Calculated properties

With revPBE+D3, we obtain for LaOs4Sb12 (Im-3) a net magnetic moment μ of 0.00 μB per atom.
When NaBaP3O9 (P212121) is measured, a = 5.785, b = 11.055, c = 12.278 Å (diffraction, on the paper's own axes). Calculations on NaBaP3O9 (P2_12_12_1, no. 19) with vdW-DF-cx yield an a-axis lattice constant of 5.769 angstrom, a lattice parameter b of 11.073 angstrom and a cell parameter along the c axis of 12.326 angstrom.